- Hf7CN6 (R-3m): PBEsol formation energy -1.86 eV/atom
- SnGeTe2 (P4/mmm): PBE formation energy -0.16 eV/atom
- YSb3Te6, two-dimensional structure: PBEsol formation energy -0.39 eV/atom
- WSSe (R3m): r2SCAN (remark: doubtful: it includes the strain energy of another functional's geometry) formation energy -0.76 eV/atom
- VErC2 (R-3m): r2SCAN formation energy -0.51 eV/atom
- MoTaN2 (P4/mmm): PET-OMat-S (machine-learned potential) formation energy -0.55 eV/atom
- LaZn2SnAs (P4/nmm): PBE formation energy -0.47 eV/atom
- ZrHfGe2O8 (C222): SCAN (remark: doubtful: it includes the strain energy of another functional's geometry) formation energy -2.74 eV/atom
- In3AlP2As2 (R3m): SCAN (remark: doubtful: it includes the strain energy of another functional's geometry) formation energy -0.38 eV/atom
- Zn3Mg2S4Se (R3m): LDA (remark: doubtful: it includes the strain energy of another functional's geometry) formation energy -1.07 eV/atom
- LaMg2 (P6_3/mmc): PBEsol formation energy 0.01 eV/atom
- In7EuSr2 (Cmcm): PBE+U formation energy -0.40 eV/atom
- Au5Bi (R32): PBE formation energy 0.04 eV/atom
- Al3GaN4 (P-43m): PBEsol formation energy -1.28 eV/atom
- Ti2MoRu3 (P4/mmm): PET-OMAD-S (machine-learned potential) formation energy -0.42 eV/atom
- SrCaVO4 (I4mm): revPBE (remark: doubtful: it includes the strain energy of another functional's geometry) formation energy -2.73 eV/atom
- InTi (P4/mmm): LDA (remark: doubtful: it includes the strain energy of another functional's geometry) formation energy -0.22 eV/atom
- ZrHf3O8 (I-42m): r2SCAN formation energy -3.75 eV/atom
- In4AsSb3 (Amm2): PET-OMAD-S (machine-learned potential) formation energy -0.09 eV/atom
- SnPbRb2I6 (P4/mmm): PBEsol+D3(BJ) (remark: doubtful: it includes the strain energy of another functional's geometry) formation energy -1.30 eV/atom
- PdZrP2 (P4/nmm): PBE formation energy -0.85 eV/atom
- CuThRbS3 (Cmcm): SevenNet-0 (machine-learned potential) formation energy -1.48 eV/atom
- Ni5Co2 (Immm): PET-OMat-S (machine-learned potential) formation energy 0.00 eV/atom
- NbCoSe4 (P-6m2): rev-vdW-DF2 formation energy -0.52 eV/atom
- MgSiO3 (magnesium metasilicate) (R3c): SevenNet-0 (machine-learned potential) formation energy -2.62 eV/atom; vs experiment: MgSiO3 (Pbca): formation enthalpy -1546 kJ/mol (298.15 K, critical evaluation of calorimetric and phase-equilibrium data)
- Ni4PdCoFe2 (Pmmm): PBEsol formation energy -0.06 eV/atom
- Pb5STe4 (I4/mmm): PET-OMAD-S (machine-learned potential) formation energy -0.38 eV/atom
- GaAl7P8 (Pm): PET-MAD-S 1.6 (machine-learned potential) formation energy -0.70 eV/atom
- TiInCs2H6 (Fm-3m): r2SCAN (remark: doubtful: it includes the strain energy of another functional's geometry) formation energy -0.07 eV/atom
- rutile SnO2 (P42/mnm): PBEsol formation energy -1.78 eV/atom; vs experiment: formation enthalpy -577.63 kJ/mol (tetragonal, 298 K)
- AgScS2 (R3m): LDA (remark: doubtful: it includes the strain energy of another functional's geometry) formation energy -1.33 eV/atom
- FeMn2Rb5O6 (I-42d): PBE+U formation energy -1.61 eV/atom